compound  symmetry  system  theory  remark  result  measured
AgZr2Al  #123  -  DFT (PBEsol)  -  volume 18.8 Å³/atom  -
NaZnSeH  #166  -  r2SCAN meta-GGA  -  lowest optical phonon at the zone centre (negative if imaginary) 50.67 cm⁻¹; mean electronic relative permittivity 4.604; long-wavelength refractive index (mean over directions) 2.146; birefringence (extraordinary less ordinary index) -0.263  -
Fr2TlInBr6  #225  -  r2SCAN meta-GGA  -  mean electron effective mass 0.32 m_e  -
Cs2KMoBr3F3  #42  -  r2SCAN+D3(BJ)-ATM  doubtful: the cell and its end members may not have kept one structure  energy of mixing from Cs2KMoBr6 and Cs2KMoF6 in the Fm-3m structure 60.54 meV/atom  -
CaInGeH  #156  -  SevenNet-0 (machine-learned potential)  -  lowest optical phonon at the zone centre (negative if imaginary) 107.3 cm⁻¹  -
SrCaO2  #123  -  r2SCAN0  -  calculated band gap 6.02 eV  -
calcium hexafluoroplumbate(IV)  #225  pressure: 4 GPa  SevenNet-l3i5 (machine-learned potential)  -  volume 19.3 Å³/atom  -
ZrSSe  #11  (100) in-plane biaxial strain of +1.5%  r2SCAN+D3(BJ)  -  energy relative to the unstrained cell 4.968 meV/atom; mean in-plane stress, positive in tension 2.133 GPa  -
HfSnPt2Se8  #10  +2.4% uniaxial deformation along [100]  DFT-LDA  -  energy relative to the unstrained cell 3.215 meV/atom; uniaxial stress, positive in tension 1.971 GPa  -
ZrPtGa  #194  -  rev-vdW-DF2  without LO-TO splitting  highest zone-center phonon frequency 252 cm-1  -
MgYPd4  F-43m  -  PET-OMat-S (machine-learned potential)  -  shear modulus (Hill average) 50.26 GPa; Young's modulus (Hill average) 132.2 GPa; elastic constant C11 170.0 GPa; elastic constant C12 93.57 GPa; elastic constant C44 60.36 GPa; Poisson's ratio (Hill average) 0.315  -
LaNb2Ru3  #123  -  HSE03  -  calculated band gap 0.00 eV  -
SrPdPt2O6  #65  -  DFT (PBEsol)  without LO-TO splitting  highest zone-center phonon frequency 659 cm-1  -
alpha-AgGaO2  R-3m  +1.5% uniaxial strain along [1-100]  BLYP+D3(BJ)  -  volume 12.6 Å³/atom  unstrained AgGaO2 (Pna21): volume = 13.59 Å³/atom (293 K, diffraction)
In2GaAlP4  #156  -  PET-OMAD-S (machine-learned potential)  -  volume 22.8 Å³/atom  -
PtAl3  #166  -  HSE06 hybrid DFT  -  density of states within about 0.2 eV of the Fermi level 0.198 states/eV per atom; mean Fermi velocity 8.285 10⁵ m/s  -